Crystal; Symmetry; Case; experiment; Theory; Remark; Result
Ta-W-Cu compound Ta₂W₂Cu; I4/mmm; -; -; r2SCAN+rVV10; -; density of states within about 0.2 eV of the Fermi level 0.609 states/eV per atom
Fe-Ni compound Fe₇Ni; Cmmm; (001) plane strained biaxially by +2.4%; -; vdW-DF-C09; -; "density of states within about 0.2 eV of the Fermi level 1.006 states/eV per atom; spin polarisation near the Fermi level 15.32 %; largest spin moment on one atom 2.424 μB"
yttrium nickel phosphide (YNi₂P₂); Fddd; using the YNi₂B₂ cell parameters; -; BEEF-vdW; -; density of states within about 0.2 eV of the Fermi level 0.425 states/eV per atom
HfTiSb; P-62m; -; -; TPSS; -; density of states within about 0.2 eV of the Fermi level 1.190 states/eV per atom
Pt-Ag-Cu-Al compound PtAgCuAl; Pmmm; (001) plane strained biaxially by -0.8%; -; r²SCAN; -; "density of states within about 0.2 eV of the Fermi level 0.335 states/eV per atom; mean Fermi velocity 7.897 10⁵ m/s; energy relative to the unstrained cell 1.513 meV/atom; mean in-plane stress, positive in tension -2.132 GPa"
calcium magnesium zinc silicide (CaMgZnSi₂); I4̄m2; -; -; HSE06; -; "density of states within about 0.2 eV of the Fermi level 0.170 states/eV per atom; shear modulus (Hill average) 39.26 GPa; Young's modulus (Hill average) 97.75 GPa; elastic constant C11 121.8 GPa; elastic constant C12 29.31 GPa; elastic constant C13 33.59 GPa"
Zr-Ti-Cu compound Zr₂TiCu₃; P4/mmm; -; -; WC; -; "density of states within about 0.2 eV of the Fermi level 1.326 states/eV per atom; spin polarisation near the Fermi level 0.24 %; largest spin moment on one atom 0.377 μB"
V-Pd-Cu compound V₂PdCu; P4/mmm; +4.5% shear deformation between [001] and [110]; -; PBEsol; -; "density of states within about 0.2 eV of the Fermi level 0.981 states/eV per atom; mean Fermi velocity 3.119 10⁵ m/s; energy relative to the unstrained cell 10.11 meV/atom; shear stress 5.556 GPa"
Cr-Au compound Cr₃Au; Pm3̄n; -; -; HSE06; -; density of states within about 0.2 eV of the Fermi level 0.695 states/eV per atom
tantalum titanium carbide (TaTi₂C); Cmmm; -; -; vdW-DF3-opt1; -; "density of states within about 0.2 eV of the Fermi level 0.778 states/eV per atom; mean Fermi velocity 2.606 10⁵ m/s"
silver tin bismuth telluride (AgSnBi₂Te₄); P2/m; pressurized to 8 GPa; -; PBEsol; -; density of states within about 0.2 eV of the Fermi level 0.376 states/eV per atom
V-Mo compound V₂Mo₃; R3̄m; -; -; HSE06; -; density of states within about 0.2 eV of the Fermi level 0.473 states/eV per atom
Y-Rh-Pt compound Y₃Rh₂Pt; P4/mmm; using the Sc₃Rh₂Pt cell parameters; -; HSE06; doubtful; density of states within about 0.2 eV of the Fermi level 0.334 states/eV per atom
Hf-Pd compound HfPd₈; I4/mmm; +1% [001] uniaxial strain; -; r²SCAN; -; "density of states within about 0.2 eV of the Fermi level 0.888 states/eV per atom; energy relative to the unstrained cell 0.536 meV/atom; uniaxial stress, positive in tension 0.899 GPa"
La-Ag-Au compound La₄Ag₃Au; P4/mmm; pressurized to 4 GPa; -; WC; -; density of states within about 0.2 eV of the Fermi level 1.073 states/eV per atom
Ta-Pd compound TaPd₇; I4/mmm; (110) plane strained biaxially by +3%; -; TM; -; density of states within about 0.2 eV of the Fermi level 0.484 states/eV per atom
Mg-Ti-Cu-Ga compound MgTiCuGa; Pmmm; -; -; LDA (VWN); -; "density of states within about 0.2 eV of the Fermi level 0.594 states/eV per atom; mean Fermi velocity 3.777 10⁵ m/s"
Sc4ZrFe5; P4/mmm; at 6 GPa; -; MS-PBEl; -; "density of states within about 0.2 eV of the Fermi level 0.809 states/eV per atom; largest spin moment on one atom 2.014 μB"
copper silicide (Cu₄Si); I4/m; -0.5% [110] uniaxial strain; -; HSE12; -; density of states within about 0.2 eV of the Fermi level 0.162 states/eV per atom
ZrPdCuTl; F-43m; on the lattice of ZrPdAuTl; -; LAK; -; "density of states within about 0.2 eV of the Fermi level 0.387 states/eV per atom; mean Fermi velocity 5.133 10⁵ m/s"
yttrium carbide (Y₃C); R3̄m; pressurized to 0.5 GPa; -; OFR2; -; "density of states within about 0.2 eV of the Fermi level 1.110 states/eV per atom; mean Fermi velocity 1.802 10⁵ m/s"
Fe-Sn compound Fe₇Sn; I4/mmm; uniaxially strained by -3% along [001], zero transverse strain; -; r²SCAN; -; "density of states within about 0.2 eV of the Fermi level 0.502 states/eV per atom; spin polarisation near the Fermi level -32.73 %; largest spin moment on one atom 2.654 μB"
Zr₃GeP; Cmcm; -; -; PBEsol; -; "density of states within about 0.2 eV of the Fermi level 0.659 states/eV per atom; shear modulus (Hill average) 44.72 GPa; Young's modulus (Hill average) 119.5 GPa; Poisson's ratio (Hill average) 0.336; longitudinal speed of sound in a polycrystal 5.292 km/s; transverse speed of sound in a polycrystal 2.632 km/s"
Fe₅SbAs₃; Imm2; -; -; PBEsol; -; "density of states within about 0.2 eV of the Fermi level 0.828 states/eV per atom; spin polarisation near the Fermi level -24.83 %; largest spin moment on one atom 1.920 μB"
A15 V₃Au; -; -2% [110] uniaxial strain; -; PBEsol; -; "density of states within about 0.2 eV of the Fermi level 1.722 states/eV per atom; energy relative to the unstrained cell 2.758 meV/atom; uniaxial stress, positive in tension -3.479 GPa"
Mo-Rh-Ni compound MoRhNi₂; P4/mmm; -; -; PBEsol; -; "density of states within about 0.2 eV of the Fermi level 1.312 states/eV per atom; mean Fermi velocity 2.311 10⁵ m/s; spin polarisation near the Fermi level 7.19 %; shear modulus (Hill average) 95.99 GPa; Young's modulus (Hill average) 257.1 GPa; elastic constant C11 381.9 GPa"
W-Ag compound WAg₃; Pm3̄m; -; -; r²SCAN; -; "density of states within about 0.2 eV of the Fermi level 2.052 states/eV per atom; mean Fermi velocity 1.841 10⁵ m/s"
Mo-Pt compound Mo₃Pt₅; P4/mmm; -; -; vdW-DF3-opt1; -; density of states within about 0.2 eV of the Fermi level 0.743 states/eV per atom
LaY4Cd5; P4/mmm; -; -; r²SCAN; -; density of states within about 0.2 eV of the Fermi level 0.937 states/eV per atom
vanadium indium nitride (V₂InN); P6₃/mmc; -; -; LDA; -; density of states within about 0.2 eV of the Fermi level 0.785 states/eV per atom
manganese cobalt germanide (MnCo₂Ge); Fm3̄m; -; ordered moment = 3.25 μB (for Mn, XMCD); SCAN; -; "density of states within about 0.2 eV of the Fermi level 0.335 states/eV per atom; mean Fermi velocity 5.132 10⁵ m/s; spin polarisation near the Fermi level 79.25 %; largest spin moment on one atom 3.218 μB"
Al-W-Mo compound AlW₄Mo₅; P4/mmm; -; -; OFR2; -; density of states within about 0.2 eV of the Fermi level 0.721 states/eV per atom